HSE06 gives NASICON-type NaTi₂(AsO₄)₃ a calculated band gap of 4.33 eV.
HSE06 gives elpasolite K2LiScF6 (Fm-3m) a calculated band gap of 9.48 eV.
r²SCAN+rVV10 gives Ge2(BO3)Br (P321) a calculated band gap of 3.22 eV.
r2SCAN predicts that Li3PS4 (Cm) has a calculated band gap of 2.99 eV.
r2SCAN predicts that Mn3NiH (P-4m2) has a calculated band gap of 0.00 eV.
r2SCAN predicts that zinc-blende GaAs (F-43m) has a calculated band gap of 0.91 eV. As measured, it has a band gap of 1.42 eV (sphalerite, 298 K).
r2SCAN gives SrNb2V2O11 (Cm) a calculated band gap of 2.73 eV. When it is measured, the band gap is 2.01 eV (powder, UV-vis diffuse reflectance).
HSE06 predicts that Ba₂MgMoN₄ (P3₁21) has a calculated band gap of 3.32 eV.